{"formula": "strontium tin phosphide (SrSn2P2)", "sg": "R-3m", "xc": "r2SCAN+rVV10", "modulus of elasticity in shear [GPa]": 38, "Young's modulus [GPa]": 91}
{"formula": "Hf3CO4", "sg": "Cmcm", "xc": "DFT-r2SCAN", "magnetic moment per atom [μ_B/atom]": 0.00}
{"formula": "SrBi4Si3O13", "sg": "P63", "xc": "DFT-r2SCAN", "modulus of elasticity in shear [GPa]": 48, "Young's modulus [GPa]": 120}
{"formula": "Y4Rh3PtSbTe3", "sg": "R3m", "case": "(21-31) surface", "xc": "r2SCAN+rVV10", "surface energy per unit area [J m⁻²]": 1.36}
{"formula": "beryllium tin telluride (Be13SnTe14)", "sg": "P3m1", "xc": "r2SCAN+rVV10", "V/N [Å3/atom]": 23.2}
{"formula": "yttrium zirconium niobium boride (Y2ZrNb2B10)", "sg": "P6mm", "xc": "DFT-r2SCAN", "modulus of elasticity in shear [GPa]": 219, "Young's modulus [GPa]": 498}
{"formula": "Y4SbTe3", "sg": "Pm-3m", "xc": "phonons alone in r2SCAN, at 300 K", "mean free path of conduction electrons at 300 K with the r2SCAN meta-GGA [nm]": 4.5}
{"formula": "AgMgBeAlTe4", "sg": "I-4", "xc": "DFT-HSE06", "E_f [eV per atom]": -0.62}
{"formula": "sulvanite Cu3VS4", "sg": "P-43m", "xc": "DFT-r2SCAN", "E_f [eV per atom]": -0.72}
{"formula": "CsGeTe2", "sg": "P21/c", "xc": "DD-RSH-CAM with spin-orbit coupling", "calculated DD-RSH-CAM direct–fundamental gap difference Eg,dir − Eg [eV]": 0.07}
{"formula": "erbium aluminum garnet (ErAG)", "xc": "PBE0", "V/N [Å3/atom]": 10.6, "observed": "volume = 10.72 Å³/atom (102 K, diffraction)"}
{"formula": "platinum titanium oxide (Pt2TiO6)", "sg": "P-31m", "xc": "r2SCAN, at 300 K with vibrations", "r2SCAN volume at 300 K including vibrational effects [Å3/atom]": 10.64}
{"formula": "Na2Sb5O12", "sg": "R3", "xc": "DFT-r2SCAN", "ΔR between polarizations at 555 nm [points]": 1}
{"formula": "magnesium nickel oxide (MgNiO3)", "sg": "R-3", "xc": "r2SCAN+U", "modulus of elasticity in shear [GPa]": 102, "Young's modulus [GPa]": 259}
{"formula": "potassium niobium sulfide (KNbS2)", "sg": "P63/mmc", "xc": "r2SCAN+rVV10", "E_f [eV per atom]": -1.42}
{"formula": "Ag3CuZnBeSi2Se7S", "sg": "P1", "xc": "Kwant, on bands from HSE06 with spin-orbit coupling", "peak tunnelling current density under forward bias [log₁₀ of A/cm²]": 1.4, "tunneling resistance-area product (RA) at zero bias [log₁₀ of Ω cm²]": -3, "tunneling current density at 0.3 V reverse bias [log₁₀ of A/cm²]": 3.1}